Computed values

tetragonal RhNiBaGe₂ [No. 119] / DFT-PBEsol / electronic DOS in a window of about ±0.2 eV centered on the Fermi energy 0.639 states/eV per atom / arithmetic mean of the Voigt and Reuss shear moduli 28.90 GPa / Young's modulus (Voigt–Reuss–Hill average) 76.01 GPa / elastic tensor component C11 110.8 GPa / elastic tensor component C12 46.52 GPa / elastic tensor component C13 60.67 GPa
orthorhombic ordered MoGe₀.₅Si₁.₅ [No. 38] / DFT-PBEsol / θD^el 691.0 K
TiPdCuIn [F-43m] / DFT-PBEsol (remark: without LO-TO splitting) / ω_max(Γ) 203 cm-1
dhcp palladium [No. 194], uniaxial [112̄0] strain of -1.6% / DFT-PBEsol / electronic DOS in a window of about ±0.2 eV centered on the Fermi energy 2.102 states/eV per atom / average Fermi velocity 2.464 10⁵ m/s / energy relative to the unstrained structure 1.867 meV per atom / axial stress under uniaxial loading (tensile positive) -2.892 GPa
SrLa2Se3 [P-3m1] / DFT-HSE06 / min. optical phonon freq. at Γ (imag. as negative) 81.21 cm-1
half-Heusler IrTiAs [No. 216] / DFT-PBEsol / formation energy per atom -0.84 eV atom⁻¹
orthorhombic InAu₂ [No. 63], fixed Li₂In cell / DFT-HSE06 / calculated band gap Eg 0.00 eV
trigonal Al₃CuNiPt [No. 156], uniaxial [11̄00] strain of -2.4% / DFT-r2SCAN / room-temperature resistivity 9.7 μΩ·cm
tetragonal Ga₂AgNaTe₄ [No. 82] / SOGGA (remark: doubtful) / average ε∞ 9.416 / isotropically averaged refractive index n(λ → ∞) 3.069
tetragonal Co₂ZrAs₂ [No. 139] / MS-PBEl / net spin moment 0.28 μ_B/atom
cubic CuAgLaSr [No. 216], fixed CaLaAgCu cell / DFT-HSE06 / calculated band gap Eg 0.00 eV
Ca4Mg2SbAsBi2 [Cm] / DFT-PBEsol / formation energy per atom -0.87 eV atom⁻¹
epsilon-tantalum nitride [No. 189], biaxially strained by +1.6% in the (0001) plane / DFT-r2SCAN / min. optical phonon freq. at Γ (imag. as negative) 146.3 cm-1
orthorhombic lanthanum lutetium oxide [No. 62], biaxially strained by +2% in the (001) plane / DFT-r2SCAN / energy relative to the unstrained structure 8.849 meV per atom / average in-plane stress (tensile positive) 4.721 GPa
ferroelectric orthorhombic hafnium oxide, uniaxial [010] strain of -2% / DFT-PBEsol / min. optical phonon freq. at Γ (imag. as negative) 126.9 cm-1 / lattice thermal conductivity at 300 K, averaged over x, y and z 12.18 W/mK / average lattice thermal conductivity of the isotopically pure crystal at 300 K 12.22 W/mK [observed: unstrained HfO2 (phase not stated): thermal conductivity = 1.73 W/(m K) (ceramic)]
hexagonal Mo₃As₂P [No. 190] / DFT (LDA) / formation energy per atom -0.42 eV atom⁻¹
hexagonal CdPbSSe [No. 186] / DFT-PBEsol / average ε∞ 7.581 / isotropically averaged refractive index n(λ → ∞) 2.753
half-Heusler RuZrTe, uniaxial [111] strain of +2.4% / DFT-PBEsol / energy relative to the unstrained structure 5.960 meV per atom / axial stress under uniaxial loading (tensile positive) 3.885 GPa
tetragonal Ni₂RhZr₃ [No. 123] / HSE12s (remark: doubtful: this method may have relaxed the cell to another structure than the given one) / min. optical phonon freq. at Γ (imag. as negative) 46.91 cm-1
orthorhombic PtSr₂Ge [No. 38] / DFT-PBEsol / volume 27.7 Å^3/atom
trigonal cesium hexafluorostannate [No. 164] / DFT-r2SCAN / calculated min. direct gap 6.654 eV
Sr2Si3Al5 [P-4m2], on the lattice of Sr2Ga3Al5 / DFT-HSE06 (remark: doubtful) / electronic DOS in a window of about ±0.2 eV centered on the Fermi energy 0.337 states/eV per atom
orthorhombic ordered Ba₀.₅Sr₀.₅PbO₃ [No. 44] / DFT-HSE06 / volume 15.1 Å^3/atom
tetragonal WMnSr₂O₆ [No. 87] / PET-OMat-S (machine-learned potential) (remark: not the ground state) / volume 13.5 Å^3/atom [observed: WMnSr2O6 (P21/c): volume = 12.92 Å³/atom (diffraction)]